Computed values

orthorhombic ZnGa$_{2}$GeN$_{4}$ (Pmn2$_{1}$, orthorhombic) by r2SCAN+rVV10 => formation energy per atom -0.54 eV per atom
cubic CaFe$_{31}$ (Fm-3m, cubic) by r2SCAN meta-GGA => bulk modulus 157 GPa
cubic perovskite strontium ferrate(IV) (Pm-3m, cubic), pH: 0 by a Pourbaix diagram (r2SCAN, with tabulated energies of ions and oxides) => ΔG$_{pbx}$ (pH 0, 1.4 V) 0.37 eV per atom, fraction of non-O, non-H atoms dissolved or released as gas at pH 0 and 1.4 V 100 %, Pilling–Bedworth ratio for the O-containing solids formed at pH 0 and 1.4 V 0.0
Ag3InGa2Se6 (I-4), Ag vacancy by a hydrogen-like model (on r2SCAN+rVV10's band mass) (remark: a hydrogen-like estimate) => acceptor ionization energy 0.05 eV, ionization energy of the deepest defect level, measured from the nearer band edge 0.05 eV
rhombohedral ZnGaPS (R3m, rhombohedral), start: r²SCAN by GW (G0W0@r2SCAN) => calculated electronic band gap 3.00 eV
rhombohedral Fe$_{2}$Co$_{2}$Ge (R-3m, rhombohedral), elements: metals by r2SCAN meta-GGA => minimum swap energy ΔE$_{swap}$ over pairs of unlike atoms -0.03 eV
rhombohedral Ba$_{2}$PdCu (R3m, rhombohedral) by r2SCAN meta-GGA => D$_{calc}$ 4.95 g cm⁻³, formation energy with respect to competing phases 8 meV/atom, E$_{coh}$ 3.35 eV per atom, total DOS at the Fermi energy 0.92 per eV per atom
Ca2Rh4PtB4 (Fmmm), (011) surface by r2SCAN meta-GGA => γ$_{surf}$ 1.89 J/m^2
tetragonal Gd$_{2}$RuCd (P4/mmm, tetragonal) by r2SCAN meta-GGA => D$_{calc}$ 9.36 g cm⁻³, formation energy with respect to competing phases -29 meV/atom, E$_{coh}$ 4.19 eV per atom, total DOS at the Fermi energy 0.68 per eV per atom
PbP7 (P21/c) by DD-RSH-CAM with spin-orbit coupling => calculated electronic band gap 1.15 eV
Na2HgO2 (I4/mmm) by HSE06 hybrid DFT => calculated E$_{g}$^dir 2.99 eV
In3AlP4 (P-43m) by r2SCANh => calculated E$_{g}$^dir 2.21 eV, calculated band gap with SOC 2.18 eV, D$_{calc}$ 4.26 g cm⁻³, formation energy with respect to competing phases 10 meV/atom; vs measured: In3AlP4 (alloy, P63mc): band gap 2.05 eV (nanostructure, 300 K, cathodoluminescence)